Relaxed structures from a DFT study of Bi on S's site in Sb2S3 (Pnma)

They can include metastable forms and reference structures, such as a clean host or a free molecule. Learned potentials proposed many of the starting structures, and made any amorphous part.

A periodic cell (BiS71Sb48, charge +6, atomic moments summing to 0.7 μB), relaxed in r2SCAN+rVV10:
120
Lattice="0 11.4668 -11.2231 0 -11.4668 -11.2231 -11.522 0 -11.2231" pbc="T T T"
Sb -11.476 3.12 -29.917
Sb -9.521 -1.174 -28.067
Sb -11.519 -4.593 -27.256
S -7.569 1.504 -26.935
S -7.704 -2.269 -26.308
S -9.571 6.216 -25.57
S -9.624 -5.194 -25.519
Sb -9.329 2.641 -25.537
S -9.764 0.507 -24.37
S -5.667 0.525 -24.238
Sb -5.741 -3.173 -24.041
Sb -9.626 -3.146 -24.005
S -7.755 3.42 -23.715
S -11.492 -7.993 -23.394
S -11.517 3.602 -23.442
S -7.683 -4.244 -22.779
S -7.67 7.227 -22.767
S -11.469 7.181 -22.664
Sb -3.819 1.137 -22.527
Sb -7.628 1.213 -22.491
Sb -11.476 -10.299 -22.444
Sb -9.589 -6.878 -21.726
Sb -5.643 4.614 -21.673
Sb -5.83 -6.766 -21.491
S -9.664 -1.378 -21.466
S -1.92 -1.527 -21.404
S -5.803 -1.407 -21.377
Sb -9.536 4.73 -21.416
S -9.554 10.08 -21.368
S -9.607 2.324 -20.854
S -5.893 2.274 -20.861
S -9.573 -9.128 -20.681
S -1.894 2.33 -20.659
Sb -7.732 -2.52 -20.217
Sb -7.633 8.991 -20.17
Sb -3.935 -2.624 -20.089
Sb -11.413 8.901 -20.09
S -7.655 -6.268 -19.85
S -11.515 -6.228 -19.939
S -3.897 5.203 -19.945
S -7.656 5.237 -19.824
S -3.856 -6.214 -19.726
S -11.437 5.244 -19.716
S -3.817 -0.565 -18.632
S -7.784 -0.548 -18.614
S -0.046 -0.515 -18.614
S -7.597 10.953 -18.558
Sb -3.907 3.112 -18.47
Sb -7.649 -8.337 -18.288
Sb -11.473 3.055 -18.263
Sb -7.693 3.161 -18.297
S -1.921 -3.573 -17.959
S -5.783 -3.498 -17.932
S -9.582 8.062 -17.867
S -9.616 -3.526 -17.841
S -5.739 7.986 -17.799
S -9.604 -7.283 -17.184
S -1.966 4.012 -17.206
S -5.711 -7.212 -17.073
S -1.861 -7.246 -17.113
S -9.588 4.272 -17.067
S -5.781 4.291 -17.132
Sb -1.939 -1.359 -16.991
Sb -5.805 -1.252 -16.896
Sb -9.643 -1.233 -16.866
Sb -5.677 10.28 -16.815
Sb -11.402 -4.603 -16.266
Sb -3.961 6.896 -16.207
Sb -3.876 -4.61 -16.098
Sb -7.647 -4.616 -16.037
S -4.166 1.331 -15.98
Sb -7.722 6.905 -16.04
S -3.734 -10.077 -15.818
S -11.478 1.411 -15.793
S -7.689 1.461 -15.745
Bi -1.688 1.415 -15.47
S -3.831 -2.298 -15.196
S -7.68 -2.319 -15.096
S -0.046 -2.293 -15.125
S -3.781 9.102 -15.104
Sb -1.864 -8.938 -14.556
Sb -5.606 -8.889 -14.542
Sb -9.594 2.564 -14.489
Sb -5.824 2.62 -14.506
S -5.737 -5.194 -14.307
S -1.936 -5.224 -14.341
S -5.794 6.271 -14.338
S -1.899 6.257 -14.207
Sb -1.895 3.914 -13.751
S -1.938 0.447 -13.065
S -1.87 -10.94 -12.983
S -9.583 0.539 -12.968
S -5.732 0.594 -12.971
Sb -9.599 -3.21 -12.851
Sb -5.76 -3.151 -12.779
Sb -1.939 -3.204 -12.818
Sb -1.898 8.455 -12.37
S -3.801 -8.001 -12.185
S -7.659 3.501 -12.202
S -3.814 3.6 -12.246
S -3.864 -4.301 -11.533
S -0.019 -4.291 -11.548
S -3.864 7.181 -11.469
Sb -0.005 1.19 -11.367
Sb -7.639 1.209 -11.253
Sb -3.843 1.247 -11.237
Sb -1.872 -6.912 -10.526
S -5.703 -1.356 -10.203
S -1.928 -1.413 -10.203
Sb -1.901 4.721 -10.063
S -5.661 2.326 -9.553
S -1.895 2.362 -9.411
Sb -0.022 -2.553 -8.997
Sb -3.824 -2.548 -8.972
S -3.8 -0.569 -7.362
S -0.016 -0.571 -7.381
Sb -3.802 3.088 -7.092
S -1.913 -3.547 -6.698
Sb -1.895 -1.317 -5.654
S -0.028 -2.411 -3.909

A periodic cell (BiS71Sb48, charge -1), relaxed in r2SCAN+rVV10:
120
Lattice="0 11.4668 -11.2231 0 -11.4668 -11.2231 -11.522 0 -11.2231" pbc="T T T"
Sb -9.591 -1.277 -28.088
S -7.628 1.426 -26.92
S -7.681 -2.31 -26.29
Sb -9.428 2.67 -25.662
S -9.608 -5.202 -25.503
S -9.61 6.293 -25.478
S -5.782 0.538 -24.078
S -9.55 0.636 -24.083
Sb -9.613 -3.16 -24.011
Sb -5.788 -3.175 -23.969
S -7.624 3.499 -23.217
S -7.715 -4.267 -22.719
S -7.676 7.193 -22.705
Sb -7.692 1.194 -22.327
Sb -3.829 1.226 -22.321
Sb -9.598 4.601 -21.568
Sb -5.741 4.595 -21.569
Sb -9.67 -6.808 -21.512
S -5.785 -1.453 -21.345
S -1.931 -1.481 -21.339
S -9.611 -1.419 -21.346
S -9.606 9.988 -21.34
S -9.622 -9.124 -20.59
S -9.625 2.339 -20.572
S -1.917 2.344 -20.585
S -5.704 2.363 -20.507
Sb -3.867 -2.57 -20.092
Sb -7.705 -2.53 -20.077
Sb -7.669 8.898 -20.096
S -7.742 -6.182 -19.79
S -3.862 -6.215 -19.814
S -7.677 5.257 -19.806
S -3.791 5.289 -19.782
S -0.007 -0.622 -18.601
S -7.695 -0.506 -18.553
S -3.862 -0.535 -18.584
S -7.673 10.928 -18.583
Sb -7.702 -8.225 -18.327
Sb -7.675 3.217 -18.334
Sb -3.83 3.243 -18.325
Sb -0.006 3.114 -18.149
S -1.943 -3.549 -17.846
S -9.619 -3.416 -17.773
S -5.784 -3.439 -17.794
S -9.596 7.914 -17.845
S -5.755 8.022 -17.792
S -5.773 -7.16 -17.045
S -1.946 -7.197 -17.031
S -9.617 -7.114 -17.022
S -9.607 4.268 -17.032
S -5.767 4.3 -17.044
S -1.911 4.355 -17.021
Sb -1.948 -1.274 -16.868
Sb -9.614 -1.15 -16.791
Sb -5.77 -1.171 -16.816
Sb -5.764 10.291 -16.816
Sb -0.008 -4.628 -16.064
Sb -3.866 -4.586 -16.031
Sb -7.7 -4.545 -16.009
Sb -7.676 6.877 -16.034
Sb -3.843 6.917 -16.007
Bi -0.009 1.185 -15.797
S -3.84 -10.036 -15.663
S -7.706 1.433 -15.665
S -3.907 1.432 -15.694
S -3.857 -2.306 -15.067
S -0.008 -2.338 -15.116
S -7.687 -2.273 -15.034
S -3.85 9.19 -15.031
Sb -5.736 -8.941 -14.417
Sb -1.931 -8.918 -14.385
Sb -9.617 2.549 -14.387
Sb -5.806 2.53 -14.417
Sb -2.102 2.673 -14.443
S -5.778 -5.202 -14.257
S -1.936 -5.2 -14.281
S -5.764 6.263 -14.258
S -1.927 6.292 -14.254
S -1.934 -10.925 -12.857
S -9.618 0.54 -12.861
S -5.765 0.533 -12.863
S -1.99 0.634 -12.865
Sb -1.932 -3.158 -12.788
Sb -9.601 -3.152 -12.738
Sb -5.757 -3.174 -12.744
Sb -1.941 8.314 -12.739
S -3.873 -8.009 -12.12
S -0.012 -7.997 -12.114
S -7.674 3.456 -12.128
S -0.005 3.521 -12.104
S -3.917 3.498 -12.01
S -3.826 -4.266 -11.493
S -0.011 -4.231 -11.521
S -3.864 7.195 -11.484
S -0.007 7.195 -11.502
Sb -0.024 1.25 -11.156
Sb -0.015 -10.24 -11.089
Sb -7.725 1.225 -11.105
Sb -3.868 1.198 -11.113
Sb -5.794 4.59 -10.36
Sb -1.867 -6.808 -10.287
Sb -1.935 4.603 -10.348
S -5.752 -1.45 -10.123
S -1.927 -1.418 -10.123
S -1.922 2.337 -9.36
S -5.837 2.355 -9.302
Sb -3.83 -2.529 -8.856
Sb -0.007 -2.519 -8.859
Sb -0.007 8.824 -8.904
S -0.007 -6.073 -8.663
S -0.015 5.236 -8.582
S -3.842 -0.506 -7.331
S -0.009 -0.495 -7.318
Sb -3.871 3.218 -7.107
Sb -0.01 3.203 -7.09
S -1.92 -3.419 -6.549
Sb -1.922 -1.153 -5.568
Sb -0.011 -4.528 -4.786
S -0.014 1.447 -4.427
S -0.008 -2.254 -3.796

A periodic cell (BiS71Sb48, charge +1), relaxed in r2SCAN+rVV10:
120
Lattice="0 11.4668 -11.2231 0 -11.4668 -11.2231 -11.522 0 -11.2231" pbc="T T T"
Sb -11.442 3.147 -29.897
Sb -9.553 -1.229 -28.1
Sb -11.514 -4.608 -27.313
S -7.624 1.451 -26.92
S -7.676 -2.29 -26.333
S -9.586 -5.222 -25.551
Sb -9.464 2.696 -25.629
S -9.6 6.271 -25.54
S -9.421 0.612 -24.112
S -5.73 0.575 -24.126
Sb -9.603 -3.205 -24.025
Sb -5.769 -3.185 -24.014
S -11.507 -7.988 -23.402
S -11.455 3.472 -23.391
S -7.594 3.506 -23.284
S -11.512 -4.278 -22.751
S -7.682 -4.303 -22.75
S -11.511 7.207 -22.743
S -7.658 7.21 -22.748
Sb -11.457 1.131 -22.54
Sb -3.836 1.208 -22.46
Sb -7.648 1.234 -22.319
Sb -9.639 4.592 -21.675
Sb -9.496 -6.886 -21.631
Sb -5.792 4.695 -21.597
S -5.759 -1.456 -21.404
S -9.58 -1.434 -21.39
S -1.922 -1.45 -21.4
S -9.589 10.039 -21.392
S -9.638 -9.125 -20.555
S -9.553 2.374 -20.583
S -1.871 2.377 -20.622
S -5.699 2.431 -20.55
Sb -3.849 -2.57 -20.158
Sb -11.508 8.918 -20.153
Sb -7.675 -2.551 -20.125
Sb -11.516 -2.508 -20.143
Sb -7.659 8.951 -20.148
S -7.594 -6.328 -19.877
S -3.84 -6.263 -19.921
S -11.494 -6.191 -19.867
S -7.673 5.308 -19.862
S -3.79 5.307 -19.886
S -11.512 -0.496 -18.605
S -7.659 -0.515 -18.618
S -3.847 -0.535 -18.641
S -0.009 -0.532 -18.602
S -7.675 10.957 -18.594
Sb -7.712 3.227 -18.456
Sb -3.939 3.229 -18.532
Sb -7.626 -8.329 -18.29
S -1.92 -3.55 -17.906
S -9.592 7.991 -17.871
S -5.756 -3.453 -17.841
S -9.589 -3.424 -17.848
S -5.74 8.043 -17.831
S -1.925 4.38 -17.223
S -9.563 -7.314 -17.104
S -5.717 -7.172 -17.071
S -1.935 -7.189 -17.111
S -9.65 4.283 -17.13
S -5.77 4.301 -17.116
Sb -1.969 -1.289 -16.939
Sb -9.601 -1.163 -16.855
Sb -5.776 -1.185 -16.878
Sb -5.736 10.307 -16.838
Sb -7.681 -4.557 -16.083
Sb -11.515 -4.522 -16.076
Sb -7.656 6.897 -16.08
Sb -3.842 6.953 -16.096
Sb -3.845 -4.588 -16.047
S -7.755 1.437 -15.805
S -3.957 1.466 -15.771
S -3.826 -10.025 -15.728
Bi -0.298 1.121 -15.371
S -11.5 -2.254 -15.097
S -7.672 -2.287 -15.1
S -3.835 -2.313 -15.083
S 0.001 -2.344 -15.113
S -3.835 9.21 -15.08
Sb -2.3 3.211 -15.041
Sb -9.643 2.586 -14.566
Sb -5.862 2.593 -14.624
Sb -5.718 -8.894 -14.497
Sb -1.927 -8.872 -14.501
S -5.769 -5.206 -14.306
S -1.911 -5.229 -14.313
S -5.753 6.271 -14.324
S -1.885 6.336 -14.319
S -1.47 0.384 -13.168
S -9.649 0.542 -13.018
S -5.836 0.563 -13.015
S -1.93 -10.906 -12.948
Sb -9.584 -3.179 -12.797
Sb -5.736 -3.17 -12.809
Sb -1.898 -3.17 -12.827
Sb -1.908 8.333 -12.763
S -7.74 3.459 -12.157
S -3.847 3.498 -12.2
S -3.81 -7.963 -12.142
S -3.824 -4.255 -11.531
S -3.834 7.186 -11.544
Sb -7.688 1.112 -11.379
Sb -0.013 -10.261 -11.231
Sb -3.914 1.301 -11.134
Sb -1.901 -6.853 -10.479
Sb -5.688 4.562 -10.468
Sb -1.908 4.557 -10.474
S -5.744 -1.393 -10.179
S -1.902 -1.404 -10.185
S -5.69 2.22 -9.542
S -1.951 2.286 -9.493
Sb -3.816 -2.498 -8.927
S -0.039 5.213 -8.689
S -3.829 -0.489 -7.379
Sb -3.818 3.193 -7.152
Sb -0.009 3.186 -7.195
S -1.915 -3.412 -6.613
Sb -1.905 -1.146 -5.635
S -0.039 1.448 -4.53

A periodic cell (BiS71Sb48, charge +3), relaxed in r2SCAN+rVV10:
120
Lattice="0 11.4668 -11.2231 0 -11.4668 -11.2231 -11.522 0 -11.2231" pbc="T T T"
Sb -11.335 3.108 -29.935
Sb -9.551 -1.14 -28.073
S -7.537 1.524 -26.953
S -7.717 -2.22 -26.337
S -9.552 6.225 -25.607
S -9.617 -5.195 -25.533
Sb -9.34 2.575 -25.488
S -9.679 0.427 -24.342
S -5.631 0.518 -24.266
Sb -9.626 -3.157 -24.001
Sb -5.773 -3.151 -24.032
S -7.722 3.349 -23.703
S -11.469 -7.989 -23.381
S -7.692 -4.257 -22.757
S -7.673 7.196 -22.791
S -11.466 7.184 -22.711
Sb -11.498 -10.304 -22.485
Sb -11.455 1.145 -22.468
Sb -7.571 1.11 -22.525
Sb -3.794 1.164 -22.51
Sb -9.657 4.563 -21.69
Sb -9.517 -6.835 -21.642
Sb -5.714 4.636 -21.641
S -1.918 -1.521 -21.45
S -9.612 -1.435 -21.435
S -5.775 -1.449 -21.417
S -9.561 10.044 -21.401
S -5.845 2.263 -20.884
S -9.538 2.25 -20.821
S -1.906 2.325 -20.68
S -9.604 -9.091 -20.553
Sb -11.52 -2.534 -20.17
Sb -7.691 -2.548 -20.171
Sb -7.66 8.961 -20.18
Sb -3.896 -2.591 -20.092
Sb -11.427 8.928 -20.068
S -7.679 5.208 -19.962
S -3.936 5.221 -19.96
S -7.608 -6.236 -19.865
S -3.772 -6.238 -19.918
S -11.452 5.182 -19.944
S -3.815 -0.531 -18.673
S -0.027 -0.46 -18.657
S -11.502 -0.53 -18.627
S -7.689 -0.532 -18.636
S -7.651 10.964 -18.599
Sb -7.576 -8.308 -18.358
Sb -11.464 3.153 -18.387
Sb -7.707 3.208 -18.398
Sb -3.954 3.176 -18.427
S -9.577 -3.472 -17.887
S -5.733 -3.47 -17.917
S -1.914 -3.461 -17.918
S -9.617 8.1 -17.876
S -5.747 8.082 -17.814
S -9.565 -7.316 -17.192
S -1.832 -7.183 -17.167
S -2.094 4.312 -17.231
S -5.647 -7.177 -17.119
S -9.579 4.31 -17.135
S -5.829 4.3 -17.121
Sb -9.599 -1.21 -16.875
Sb -5.773 -1.207 -16.912
Sb -1.927 -1.215 -16.935
Sb -5.717 10.39 -16.849
Sb -11.41 -4.606 -16.202
Sb -3.92 7.131 -16.249
Sb -7.631 -4.598 -16.109
Sb -3.837 -4.571 -16.093
Sb -0.002 -4.541 -16.062
Sb -7.718 6.931 -16.003
S -3.988 1.349 -15.893
S -3.702 -10.033 -15.813
S -11.458 1.423 -15.808
S -7.707 1.395 -15.797
S -11.507 -2.368 -15.164
S -7.649 -2.321 -15.146
S -3.82 -2.296 -15.139
S -0.015 -2.272 -15.1
S -3.825 9.273 -15.085
Bi -1.538 1.785 -14.96
Sb -3.027 4.277 -14.796
Sb -5.584 -8.88 -14.559
Sb -1.829 -8.899 -14.562
Sb -9.581 2.532 -14.525
Sb -5.827 2.505 -14.545
S -5.743 -5.217 -14.347
S -1.91 -5.228 -14.342
S -5.824 6.325 -14.347
S -1.701 6.277 -14.289
S -1.825 -10.928 -13.004
S -9.576 0.53 -12.977
S -5.764 0.53 -12.953
Sb -9.583 -3.206 -12.856
S -1.954 0.344 -12.917
Sb -5.75 -3.182 -12.827
Sb -1.929 -3.201 -12.821
Sb -1.901 8.431 -12.463
S -0.006 3.397 -12.268
S -3.753 -8.017 -12.234
S -7.692 3.472 -12.137
S -3.814 3.462 -12.144
S -3.852 7.146 -11.563
S -3.857 -4.29 -11.549
S -0.004 -4.289 -11.533
Sb -7.586 1.164 -11.255
Sb -3.774 1.183 -11.156
Sb -1.87 -6.926 -10.551
Sb -1.902 4.546 -10.483
Sb -5.739 4.621 -10.381
S -5.753 -1.402 -10.206
S -1.929 -1.442 -10.184
S -5.711 2.309 -9.475
S -1.863 2.278 -9.485
Sb -3.84 -2.514 -8.926
S -0.013 -6.219 -8.678
S -3.823 -0.494 -7.391
Sb -3.768 3.18 -7.201
S -1.936 -3.432 -6.655
Sb -1.873 -1.163 -5.644

A periodic cell (BiS71Sb48, atomic moments summing to 0.7 μB), relaxed in r2SCAN+rVV10:
120
Lattice="0 11.4668 -11.2231 0 -11.4668 -11.2231 -11.522 0 -11.2231" pbc="T T T"
Sb -9.574 -1.269 -28.102
Bi -11.521 1.222 -27.057
S -7.607 1.459 -26.908
S -7.685 -2.306 -26.288
Sb -9.431 2.692 -25.66
S -9.603 -5.211 -25.501
S -9.604 6.286 -25.487
S -9.566 0.641 -24.124
S -5.747 0.562 -24.09
Sb -9.613 -3.18 -23.995
Sb -5.781 -3.181 -23.976
S -7.621 3.504 -23.261
S -7.706 -4.274 -22.716
S -7.67 7.191 -22.714
Sb -3.85 1.202 -22.356
Sb -7.686 1.221 -22.333
Sb -9.586 -6.861 -21.597
Sb -9.601 4.603 -21.591
Sb -5.767 4.607 -21.56
S -1.927 -1.476 -21.353
S -5.78 -1.44 -21.354
S -9.598 9.993 -21.353
S -9.608 -1.411 -21.35
S -9.629 -9.118 -20.572
S -9.611 2.337 -20.602
S -1.895 2.351 -20.565
S -5.729 2.344 -20.546
Sb -3.863 -2.563 -20.106
Sb -7.7 -2.52 -20.082
Sb -7.662 8.907 -20.106
S -11.52 -6.13 -19.866
S -7.705 -6.208 -19.818
S -3.847 -6.223 -19.821
S -7.683 5.248 -19.813
S -3.816 5.263 -19.811
S -0.001 -0.595 -18.61
S -7.687 -0.5 -18.556
S -3.853 -0.528 -18.59
S -7.671 10.939 -18.588
Sb 0.001 3.293 -18.4
Sb -7.68 -8.24 -18.332
Sb -7.681 3.205 -18.331
Sb -3.844 3.224 -18.335
S -1.936 -3.536 -17.854
S -9.591 7.929 -17.851
S -9.608 -3.417 -17.779
S -5.774 -3.438 -17.795
S -5.753 8.026 -17.795
S -5.755 -7.163 -17.05
S -9.602 -7.128 -17.058
S -1.917 4.338 -17.06
S -1.925 -7.188 -17.045
S -9.609 4.276 -17.043
S -5.772 4.3 -17.05
Sb -1.954 -1.267 -16.883
Sb -9.605 -1.155 -16.794
Sb -5.769 -1.172 -16.816
Sb -5.756 10.294 -16.817
Sb -3.862 -4.582 -16.028
Sb -0.002 -4.605 -16.045
Sb -7.694 -4.547 -16.025
Sb -7.664 6.883 -16.03
Sb -3.832 6.918 -16.025
S -3.822 -10.031 -15.688
S -7.71 1.437 -15.686
S -3.918 1.457 -15.688
S -3.841 -2.303 -15.066
S -0.002 -2.322 -15.097
S -7.677 -2.275 -15.04
S -3.847 9.19 -15.04
Sb -5.816 2.554 -14.452
Sb -5.712 -8.915 -14.449
Sb -1.917 -8.914 -14.415
Sb -9.618 2.554 -14.416
Sb -2.094 2.689 -14.44
S -5.769 -5.204 -14.265
S -1.926 -5.21 -14.277
S -5.757 6.261 -14.266
S -1.921 6.285 -14.264
S -1.929 -10.924 -12.876
S -9.609 0.542 -12.879
S -5.782 0.56 -12.873
S -1.96 0.638 -12.903
Sb -5.748 -3.18 -12.752
Sb -1.915 -3.18 -12.768
Sb -9.594 -3.156 -12.745
Sb -1.934 8.307 -12.745
S -3.831 -7.993 -12.093
S -0.006 -8.003 -12.126
S -7.7 3.469 -12.105
S -0.001 3.525 -12.13
S -3.904 3.501 -12.045
S -3.822 -4.274 -11.49
S -0.003 -4.268 -11.495
S -3.859 7.188 -11.492
S -0.002 7.193 -11.505
Sb -0.006 1.248 -11.186
Sb -0.004 -10.262 -11.132
Sb -7.684 1.202 -11.136
Sb -3.852 1.218 -11.112
Sb -1.933 -6.861 -10.37
Sb -5.752 4.602 -10.35
Sb -1.917 4.6 -10.372
S -5.745 -1.439 -10.131
S -1.918 -1.411 -10.126
S -1.918 2.334 -9.381
S -5.8 2.34 -9.335
Sb -3.826 -2.521 -8.86
Sb -0.002 -2.499 -8.859
Sb -0.001 8.847 -8.904
S -0.003 5.231 -8.604
S -3.839 -0.501 -7.333
S -0.002 -0.49 -7.32
Sb -3.847 3.205 -7.108
Sb -0.004 3.198 -7.105
S -1.918 -3.418 -6.557
Sb -1.92 -1.156 -5.57
Sb -0.002 -4.536 -4.79
S -0.007 1.445 -4.448
S -0.002 -2.263 -3.806

A periodic cell (BiS71Sb48, charge +5), relaxed in r2SCAN+rVV10:
120
Lattice="0 11.4668 -11.2231 0 -11.4668 -11.2231 -11.522 0 -11.2231" pbc="T T T"
Sb -11.487 3.143 -29.904
Sb -9.521 -1.17 -28.058
S -7.584 1.523 -26.923
S -7.725 -2.265 -26.305
S -9.579 6.219 -25.552
S -9.642 -5.198 -25.511
Sb -9.338 2.658 -25.523
S -9.775 0.512 -24.37
S -5.674 0.539 -24.233
Sb -5.761 -3.162 -24.043
Sb -9.635 -3.147 -23.996
S -7.761 3.424 -23.701
S -11.502 -7.982 -23.395
S -11.519 3.608 -23.431
S -7.702 -4.234 -22.759
S -7.659 7.236 -22.759
S -11.478 7.206 -22.659
Sb -3.821 1.148 -22.523
Sb -7.628 1.218 -22.473
Sb -11.483 -10.281 -22.428
Sb -9.598 -6.859 -21.73
Sb -5.644 4.628 -21.668
Sb -5.837 -6.748 -21.487
S -9.671 -1.367 -21.46
S -1.933 -1.502 -21.389
S -5.818 -1.395 -21.37
Sb -9.536 4.739 -21.416
S -9.555 10.092 -21.36
S -5.887 2.282 -20.857
S -9.607 2.332 -20.841
S -9.581 -9.111 -20.686
S -1.9 2.349 -20.66
Sb -7.748 -2.485 -20.194
Sb -7.637 9.012 -20.158
Sb -3.949 -2.598 -20.068
Sb -11.418 8.93 -20.061
S -3.898 5.207 -19.937
S -7.666 -6.245 -19.846
S -7.653 5.241 -19.819
S -3.855 -6.2 -19.719
S -11.432 5.243 -19.712
S -7.772 -0.529 -18.587
S -3.821 -0.542 -18.619
S -0.053 -0.481 -18.603
S -7.609 10.97 -18.543
Sb -3.899 3.118 -18.45
Sb -7.665 -8.32 -18.294
Sb -7.693 3.162 -18.292
Sb -11.48 3.054 -18.25
S -1.928 -3.544 -17.968
S -5.785 -3.483 -17.906
S -9.596 8.076 -17.873
S -9.621 -3.495 -17.81
S -5.747 8.006 -17.784
S -9.616 -7.266 -17.179
S -1.955 4.033 -17.199
S -5.726 -7.203 -17.078
S -1.869 -7.243 -17.109
S -9.585 4.277 -17.063
S -5.778 4.296 -17.128
Sb -1.948 -1.34 -16.981
Sb -5.819 -1.233 -16.868
Sb -9.646 -1.199 -16.828
Sb -5.676 10.297 -16.793
Sb -11.416 -4.575 -16.246
Sb -3.961 6.919 -16.203
Sb -3.883 -4.6 -16.095
Sb -7.661 -4.621 -16.021
Sb -0.004 -4.59 -16.026
S -4.145 1.35 -15.966
Sb -7.725 6.907 -16.021
S -3.754 -10.05 -15.802
S -11.476 1.434 -15.774
S -7.678 1.478 -15.73
Bi -1.669 1.386 -15.434
S -3.815 -2.292 -15.193
S -7.667 -2.33 -15.085
S -0.058 -2.289 -15.133
S -3.808 9.105 -15.08
Sb -5.621 -8.865 -14.526
Sb -1.874 -8.914 -14.546
Sb -9.586 2.587 -14.477
Sb -5.809 2.635 -14.491
S -5.726 -5.2 -14.304
S -1.935 -5.234 -14.334
S -5.812 6.272 -14.329
S -1.916 6.258 -14.194
Sb -1.896 3.916 -13.751
S -1.872 -10.924 -12.982
S -1.941 0.424 -13.045
S -9.587 0.558 -12.961
S -5.735 0.611 -12.958
Sb -9.594 -3.197 -12.846
Sb -1.942 -3.213 -12.81
Sb -5.752 -3.15 -12.778
Sb -1.912 8.478 -12.353
S -3.806 -7.991 -12.186
S -7.656 3.513 -12.196
S -3.811 3.607 -12.229
S -3.861 -4.293 -11.513
S -0.025 -4.278 -11.523
S -3.883 7.203 -11.461
Sb -0.004 1.187 -11.359
Sb -7.65 1.219 -11.239
Sb -3.85 1.253 -11.215
Sb -1.877 -6.884 -10.516
S -1.933 -1.392 -10.184
S -5.708 -1.35 -10.203
Sb -1.903 4.729 -10.061
S -5.669 2.345 -9.54
S -1.903 2.37 -9.398
Sb -3.828 -2.504 -8.934
Sb -0.03 -2.502 -8.949
S 0.001 -6.207 -8.713
S -3.826 -0.533 -7.34
S -0.002 -0.537 -7.349
Sb -3.815 3.093 -7.092
S -1.922 -3.485 -6.637
Sb -1.9 -1.235 -5.591
S -0.026 -2.403 -3.876

A periodic cell (BiS71Sb48, charge +4, atomic moments summing to 0.6 μB), relaxed in r2SCAN+rVV10:
120
Lattice="0 11.4668 -11.2231 0 -11.4668 -11.2231 -11.522 0 -11.2231" pbc="T T T"
Sb -9.487 -1.224 -28.253
S -7.624 1.639 -26.903
S -7.71 -2.272 -26.353
Bi -11.506 0.38 -26.147
S -9.583 -5.263 -25.533
S -9.579 6.233 -25.543
Sb -9.365 2.798 -25.393
S -9.649 0.526 -24.323
S -5.674 0.571 -24.216
Sb -9.61 -3.23 -24.024
Sb -5.792 -3.199 -24.009
S -7.69 3.45 -23.545
S -7.662 -4.315 -22.722
S -7.664 7.204 -22.726
Sb -3.73 1.156 -22.504
Sb -7.429 1.214 -22.396
Sb -9.609 -6.901 -21.714
Sb -9.623 4.656 -21.569
Sb -5.672 4.651 -21.569
S -9.614 -1.416 -21.419
S -5.81 -1.381 -21.398
S -1.947 -1.443 -21.434
S -9.592 10.023 -21.436
S -5.815 2.263 -20.761
S -9.623 -9.155 -20.669
S -9.603 2.318 -20.696
S -1.915 2.321 -20.657
Sb -3.872 -2.528 -20.197
Sb -7.663 8.935 -20.206
Sb -7.718 -2.518 -20.138
S -7.642 -6.31 -19.87
S -3.862 -6.255 -19.873
S -7.687 5.222 -19.875
S -3.894 5.17 -19.869
S -0.006 -0.49 -18.665
S -7.714 -0.513 -18.586
S -3.851 -0.493 -18.622
Sb -0.005 3.205 -18.553
S -7.68 10.974 -18.626
Sb -7.705 3.188 -18.324
Sb -7.681 -8.348 -18.21
Sb -3.859 3.129 -18.226
S -1.914 -3.481 -17.888
S -9.625 7.979 -17.891
S -9.623 -3.457 -17.829
S -5.775 -3.426 -17.83
S -5.761 8.037 -17.833
S -9.613 -7.224 -17.142
S -1.919 -7.165 -17.129
S -5.734 -7.146 -17.086
S -1.921 4.241 -17.148
S -9.641 4.305 -17.129
S -5.814 4.326 -17.095
Sb -2.036 -1.216 -17.023
Sb -9.631 -1.182 -16.864
Sb -5.843 -1.189 -16.796
Sb -5.686 10.274 -16.797
Sb -7.689 -4.553 -16.101
Sb -3.877 -4.551 -16.078
Sb -7.651 6.916 -16.083
Sb -3.846 6.912 -16.104
Sb -0.001 -4.673 -16.016
S -3.794 -10.009 -15.787
S -7.765 1.465 -15.79
S -3.928 1.638 -15.692
S -7.688 -2.286 -15.097
S -3.825 -2.273 -15.124
S -3.848 9.18 -15.1
S -0.009 -2.426 -14.95
Sb -1.9 -8.893 -14.515
Sb -5.627 -8.82 -14.505
Sb -9.653 2.577 -14.506
Sb -5.926 2.654 -14.518
S -1.951 -5.265 -14.31
S -5.764 -5.197 -14.327
S -1.96 6.232 -14.323
S -5.774 6.27 -14.33
Sb -2.191 2.785 -14.184
S -1.873 0.515 -13.125
S -1.885 -10.926 -12.997
S -9.68 0.531 -13.007
S -5.878 0.568 -13.013
Sb -9.61 -3.212 -12.803
Sb -5.745 -3.196 -12.79
Sb -1.925 -3.232 -12.806
Sb -1.936 8.254 -12.803
S -3.853 3.44 -12.348
S -3.8 -7.996 -12.172
S -0.013 -7.997 -12.156
S -7.753 3.457 -12.198
S -0.012 3.485 -12.153
S -3.877 -4.315 -11.499
S -0.006 -4.301 -11.522
S -3.876 7.198 -11.505
S -0.011 7.174 -11.523
Sb -7.826 1.149 -11.299
Sb -0.012 -10.276 -11.152
Sb -4.12 1.203 -11.2
Sb -0.015 1.314 -10.965
Sb -1.919 -6.89 -10.475
Sb -1.9 4.652 -10.352
Sb -5.847 4.652 -10.325
S -5.726 -1.379 -10.179
S -1.918 -1.416 -10.197
S -5.73 2.249 -9.56
S -1.948 2.315 -9.481
Sb -0.004 -2.525 -8.952
Sb -3.813 -2.516 -8.919
Sb -0.008 8.939 -8.945
S -0.001 -6.22 -8.696
S -0.015 5.225 -8.651
S -3.818 -0.515 -7.363
S -0.005 -0.515 -7.397
Sb -0.014 3.127 -7.096
Sb -3.846 3.175 -7.093
S -1.912 -3.458 -6.608
Sb -1.897 -1.183 -5.64
Sb -0.008 -4.571 -4.867
S -0.02 1.456 -4.578
S -0.007 -2.33 -3.844
